First-principles data

[DFT-LDA] CdI2-type platinum(IV) selenide: bulk modulus = 78 GPa
[PET-OMat-S (machine-learned potential)] iridium triphosphide (space group Im-3), with the lattice vectors of IrAs3: bulk modulus = 67 GPa
[GGA-PBE] AuAgPd2 (space group Fm-3m): bulk modulus = 138 GPa
[SevenNet-0 (machine-learned potential)] C15 MgZn2 (space group Fd-3m): bulk modulus = 56 GPa [expt.: MgZn2 (P63/mmc): bulk modulus = 60.2 GPa (single crystal, Hill average of measured single-crystal elastic constants)]